Within r²SCAN, the (101̄0) surface of ZrPdSi in P6̄2m, hexagonal (17.1 Å film) is found to have a vacuum work function of 3.20 eV.
CuPd₇Ag₁₀ in P1, triclinic (far pair) was studied in HSE06, where its DOS within ~0.4 eV of E_F equals 0.228 states/eV per atom.
C substituting for N (next to 3 Ga and 1 Sc) in ScIn2Ga3N6 in P3m1 (1 in 24) was studied in AM05, where its net μ_spin per cell equals 1 Bohr magnetons and its maximum atom-resolved spin moment equals 0.492 Bohr magnetons.
Within HSE06, the (001) surface of Au4Ag3Sn2 in C2/m (17.1 Å film) is found to have a vacuum work function of 4.24 eV.
The (100) surface of Y2RhSn in P21/m (11.6 Å film) was studied in HISS, where its calculated band gap equals 0.00 eV.
Within rev-vdW-DF2, a sheet of PbFI in P4/nmm, tetragonal (2 layers) is found to have an electron affinity of 4.53 eV.
Within r²SCAN, the (010) surface of LaY2Ni4Zn2 in C2/m (6.2 Å film) is found to have a mean nearest-neighbour distance of 2.491 Å, a geometric slab thickness excluding atomic radii of 4.571 Å and a shortest interatomic distance of 2.352 Å.
Y₂LuAu₅ in Amm2, orthorhombic was studied in OFR2 (remark: doubtful: the cell and its end members may not have kept one structure), where its ΔE_mix vs. P6̄2m Y₃Au₅ and P6̄2m Lu₃Au₅ equals -2.688 meV atom⁻¹.
VIr₈ in I4/mmm, tetragonal was studied in r²SCAN, where its E_f equals -0.22 eV/atom.
TaRh₂Ga in P4/mmm, tetragonal was studied in r2SCAN+D3(BJ)-ATM+SOC, where its mean atomic volume equals 14.4 A^3/atom.
Within LDA, Ag2SiTe3 in Cmc21 is found to have a directionally averaged hole effective mass (harmonic mean) of 0.440 mₑ.
Within WC, HfZrN in P3m1, trigonal is found to have a DOS within ~0.4 eV of E_F of 0.752 states/eV per atom.
Within N12-SX, the (100) surface of Cs₂VOF₅ in I4mm, tetragonal (12.4 Å film) is found to have a calculated min. direct gap of 4.567 eV.
A neutral Ge vacancy (site 7 of 8) in Ti2PtPdGe2 in Pm (48-atom cell, from the pure elements) was studied in PBEsol, where its formation energy E_f equals 4.16 eV.
Within EV93, a neutral In-on-As antisite defect (In_As) (site 1 of 3) in In₅Al₂PAs₆ in I4̄m2, tetragonal (28-atom cell) is found to have a calculated ε(lowest unoccupied) − ε(highest occupied) of 0.000 eV.
Within GW (G0W0 from r2SCAN), the (112̄0) surface of CuInS₂ in R3m, rhombohedral (5.8 Å film) is found to have a calculated band gap of 1.35 eV. Measurements on bulk CuInS2 (I-42d) find a band gap of 1.5 eV (optical absorption and thermoreflectance).